First-principles data

| crystal | space group | case | functional | remark | volume per atom [Å3/atom] | measured |
|---|---|---|---|---|---|---|
| Ba-Au-Sn compound BaAu2Sn2 | I4/mmm | - | hybrid DFT (HSE06) | - | 26.6 | BaAu2Sn2 (P4/nmm): volume = 25.76 Å³/atom (273 K, diffraction) |
| platinum cobalt oxide PtCoO2 | R-3m | - | vdW-DF2 | - | 11.4 | - |
| Y2O3 | Pbcn | - | DFT (PBEsol) | - | 13.8 | Y2O3 (Ia-3): volume = 14.89 Å³/atom (diffraction) |
| ZrAgZnIn | Cmm2 | - | DFT (r2SCAN) | - | 18.8 | - |
| MgZnSSe | Pmm2 | -1% isotropic strain within the (001) plane | DFT (r2SCAN) | - | 22.5 | - |
| rock-salt InN | Fm-3m | - | DFT (PBEsol) | - | 12.5 | InN (P63mc): volume = 15.39 Å³/atom (diffraction) |
| Cd2Zn3SSe4 | R3m | -3% isotropic strain within the (11-20) plane | hybrid DFT (HSE06) | - | 23.9 | - |
| calcium ruthenium silicide CaRuSi2 | P4/mmm | - | WC | - | 16.2 | - |
| Cu2GeS3 | Imm2 | -0.75% strain applied along the [010] axis | MACE-MPA-0 (machine-learned potential) | - | 18.6 | - |
| vanadium rhodium antimonide VRhSb | F-43m | P = 2.5 GPa | CHGNet 0.3.0 (machine-learned potential) | - | 18.7 | - |
| Mo-Ir compound MoIr | P4/mmm | - | DFT (PBEsol) | - | 14.6 | MoIr (Pmma): volume = 14.64 Å³/atom (diffraction) |
| Al5N3As2 | Cm | - | MACE-MPA-0 (machine-learned potential) | doubtful: it relaxed to a cell whose proportions differ from the given one's by over 8% | 14.7 | - |